HSE06 predicts that wurtzite ZnS (space group P6$_{3}$mc, No. 186) has a calculated width of the largest electronic gap close to E$_{F}$ of 3.441 eV and a calculated gap between the highest occupied and lowest unoccupied levels of 3.441 eV. Experimentally, it has a band gap of 3.91 eV (2H, 2 K, gap at Gamma).
HSE06 gives copper-site manganese (MnCu) in monoclinic W2CuYO8 (space group P2/c, no. 13) (sublattice concentration 1/4) a calculated width of the largest electronic gap close to E$_{F}$ of 1.589 eV, a calculated gap between the highest occupied and lowest unoccupied levels of 0.000 eV, a net magnetic moment of the simulation cell (spin only) of 4 μ_B and a largest single-site spin moment (m$_{max}$) of 4.336 μ_B.
HSE06 gives Ir substituting for Ta in Ta2O5 (space group Cmmm) (1 in 8) (remark: doubtful) a calculated width of the largest electronic gap close to E$_{F}$ of 1.586 eV. In the lab, undoped Ta2O5 (Amm2) shows a band gap of 4.0 eV (powder, diffuse reflectance).
r2SCAN0 gives InAl$_{5}$P$_{2}$As$_{4}$ (space group Pm, No. 6) a calculated width of the largest electronic gap close to E$_{F}$ of 2.566 eV and a calculated gap between the highest occupied and lowest unoccupied levels of 2.566 eV.
HSE06 gives a substitutional Ga impurity at the Mg site (Ga$_\text{Mg}$) in MgNi$_{2}$O$_{4}$ (magnesium nickel oxide) (space group I4$_{1}$/amd, No. 141) (sublattice concentration 1/4) a calculated width of the largest electronic gap close to E$_{F}$ of 0.536 eV, a calculated gap between the highest occupied and lowest unoccupied levels of 0.000 eV, a net magnetic moment of the simulation cell (spin only) of 9 μ_B and a largest single-site spin moment (m$_{max}$) of 1.188 μ_B.
HSE06 predicts that a substitutional Re impurity at the Sr site (Re$_\text{Sr}$) (9-fold site) in Ruddlesden–Popper Sr$_{3}$Ti$_{2}$O$_{7}$ (sublattice concentration 1/12) has a calculated width of the largest electronic gap close to E$_{F}$ of 1.796 eV, a calculated gap between the highest occupied and lowest unoccupied levels of 0.891 eV and a net magnetic moment of the simulation cell (spin only) of 1 μ_B. In the lab, undoped Sr3Ti2O7 (I4/mmm) shows a band gap of 3.44 eV (powder, 295 K, diffuse reflectance).
HSEsol predicts that a substitutional Te impurity at the Mg site (Te$_\text{Mg}$) in MgC$_{2}$ (magnesium carbide) (space group P4$_{2}$/mnm, No. 136) (x_Te = 6.25%) has a calculated width of the largest electronic gap close to E$_{F}$ of 1.666 eV and a calculated gap between the highest occupied and lowest unoccupied levels of 1.666 eV.
HSE12s predicts that S substituting for O (site 1 of 2) in CaCu2O4 (space group Pmna) (1 in 16) has a calculated width of the largest electronic gap close to E$_{F}$ of 2.602 eV and a calculated gap between the highest occupied and lowest unoccupied levels of 2.602 eV.
B1WC gives Be2Zn2STe3 (space group P-4m2) a calculated width of the largest electronic gap close to E$_{F}$ of 2.223 eV and a calculated gap between the highest occupied and lowest unoccupied levels of 2.223 eV.
DSH gives neutral Bi on the Cu site (Bi$_\text{Cu}$) in intermetallic Cs$_{5}$CuBi$_{2}$ (space group R$\bar{3}$m, No. 166) (32-atom supercell) (remark: doubtful) a calculated width of the largest electronic gap close to E$_{F}$ of 0.643 eV and a calculated gap between the highest occupied and lowest unoccupied levels of 0.643 eV.
r2SCAN gives a substitutional N impurity at the P site (N$_\text{P}$) in In$_{3}$Al$_{3}$PAs$_{5}$ (space group P1, No. 1) (sublattice concentration 1/4) a calculated width of the largest electronic gap close to E$_{F}$ of 0.720 eV and a calculated gap between the highest occupied and lowest unoccupied levels of 0.720 eV.
LDA gives a substitutional Bi impurity at the Sb site (Bi$_\text{Sb}$) (site 2 of 2) in Ga$_{2}$Al$_{3}$P$_{3}$Sb$_{2}$ (space group Cm, No. 8) (sublattice concentration 1/6) a calculated width of the largest electronic gap close to E$_{F}$ of 0.488 eV and a calculated gap between the highest occupied and lowest unoccupied levels of 0.488 eV.
MS2 predicts that a substitutional Cs impurity at the Ba site (Cs$_\text{Ba}$) in K$_{2}$BaBiH (potassium barium bismuth hydride) (space group P2/m, No. 10) (sublattice concentration 1/6) has a calculated width of the largest electronic gap close to E$_{F}$ of 0.707 eV and a calculated gap between the highest occupied and lowest unoccupied levels of 0.000 eV.
HSE06 gives the neutral P vacancy (V$_\text{P}$) (site 6 of 7) in Ga$_{8}$P$_{7}$As (space group P3m1, No. 156) (48-atom supercell) (remark: doubtful) a calculated width of the largest electronic gap close to E$_{F}$ of 0.450 eV.
HSE06 predicts that the neutral Pd vacancy (V$_\text{Pd}$) in PdCuGaO$_{4}$ (palladium copper gallium oxide) (space group Imma, No. 74) (28-atom supercell) has a calculated width of the largest electronic gap close to E$_{F}$ of 2.099 eV, a calculated gap between the highest occupied and lowest unoccupied levels of 2.099 eV, a net magnetic moment of the simulation cell (spin only) of 4 μ_B and a largest single-site spin moment (m$_{max}$) of 0.767 μ_B.
CAM-B3LYP predicts that CaTi2O4-type MgAl$_{2}$O$_{4}$ has a calculated width of the largest electronic gap close to E$_{F}$ of 10.70 eV and a calculated gap between the highest occupied and lowest unoccupied levels of 10.70 eV.
optB88-vdW gives MgZnGa$_{4}$O$_{8}$ (magnesium zinc gallium oxide) (space group R3m, No. 160) a calculated width of the largest electronic gap close to E$_{F}$ of 2.271 eV and a calculated gap between the highest occupied and lowest unoccupied levels of 2.271 eV. In experiments on Zn0.5Mg0.5Ga2O4 (alloy, spinel, Fd-3m), the optical gap is 4.75 eV (single crystal, optical absorption).
HSE06+D3(BJ) predicts that a substitutional P impurity at the Se site (P$_\text{Se}$) (next to 3 Pt) in Sn$_{3}$PtS$_{6}$Se$_{2}$ (space group P3m1, No. 156) (sublattice concentration 1/6) has a calculated width of the largest electronic gap close to E$_{F}$ of 0.417 eV, a calculated gap between the highest occupied and lowest unoccupied levels of 0.417 eV, a net magnetic moment of the simulation cell (spin only) of 1 μ_B and a largest single-site spin moment (m$_{max}$) of 0.275 μ_B.
HSE06 predicts that Lu substituting for Ag in Ag2CO3 (space group P21/m) (12.5% Lu) has a calculated width of the largest electronic gap close to E$_{F}$ of 1.404 eV and a calculated gap between the highest occupied and lowest unoccupied levels of 1.404 eV. As measured, undoped Ag2CO3 (monoclinic, P21/m) has a band gap of 2.5 eV.
HSE06 gives a substitutional S impurity at the P site (S$_\text{P}$) (site 1 of 2) in Mg$_{2}$Si$_{2}$P$_{3}$As (space group C2, No. 5) (x_S = 6.67%) a calculated width of the largest electronic gap close to E$_{F}$ of 1.920 eV and a calculated gap between the highest occupied and lowest unoccupied levels of 0.000 eV.
HSE06 gives W substituting for Mg in bridgmanite (MgSiO3) (space group Pnma) (1 in 8) a calculated width of the largest electronic gap close to E$_{F}$ of 3.339 eV, a calculated gap between the highest occupied and lowest unoccupied levels of 3.339 eV and a net magnetic moment of the simulation cell (spin only) of 2 μ_B. Experiment gives undoped MgSiO3 (enstatite, Pbca) a band gap of 8.8 eV (300 K, normal-incidence specular reflectance).
HSE06 predicts that neutral Cu on the Y site (Cu$_\text{Y}$) in LaYCu$_{2}$O$_{2}$Te$_{2}$ (space group P4mm, No. 99) (32-atom supercell) (remark: doubtful: the moment doesn't fit the electron count, so bands are partly filled on this k-mesh) has a calculated width of the largest electronic gap close to E$_{F}$ of 1.922 eV, a calculated gap between the highest occupied and lowest unoccupied levels of 0.000 eV, a net magnetic moment of the simulation cell (spin only) of 1.508 μ_B and a largest single-site spin moment (m$_{max}$) of 0.164 μ_B.
HSE06 gives neutral interstitial Al (Al$_\text{i}$) in Ga$_{3}$Al$_{3}$P$_{5}$Sb (space group Cm, No. 8) (36-atom supercell) a calculated width of the largest electronic gap close to E$_{F}$ of 1.317 eV and a calculated gap between the highest occupied and lowest unoccupied levels of 0.000 eV.
mBEEF gives In$_{2}$Ga$_{2}$Al$_{3}$Sb$_{7}$ (indium gallium aluminum antimonide) (space group Imm2, No. 44) a calculated width of the largest electronic gap close to E$_{F}$ of 0.710 eV and a calculated gap between the highest occupied and lowest unoccupied levels of 0.710 eV.